Simulation summary

GGA-PBEsol run on C2 Nb3 P2 Sc1 (space group P3m1), +0.5% uniaxial strain along [1-100] finished: V/N = 13.7 Å³/atom
rev-vdW-DF2 run on Ge1 Ir1 Pt1 Si1 (space group Pm), +1.5% biaxial strain in the (010) plane finished: V/N = 15.9 Å³/atom
HSE03 run on Co2 Ni3 Pt2 (space group C2/m), +1.6% uniaxial strain along [010] finished: V/N = 12.8 Å³/atom
SevenNet-l3i5+D3(BJ) (machine-learned potential) run on ScOF (space group Pmmn) finished: V/N = 11.7 Å³/atom [expt.: ScOF (P21/c): volume = 11.46 Å³/atom (diffraction)]
GGA-PBEsol run on Gd1 La3 O1 (space group P4/mmm) finished: V/N = 26.3 Å³/atom
GGA-PBEsol run on ordered Ba0.5Ca0.5N2 (space group C2) finished: V/N = 15.0 Å³/atom
r²SCAN run on As2 Ga1 In3 Sb2 (space group Amm2) finished: V/N = 30.3 Å³/atom
HSE run on Fe2Sn (space group P-3m1) finished: V/N = 15.7 Å³/atom [expt.: Fe2Sn (P63/mmc): volume = 13.45 Å³/atom (diffraction)]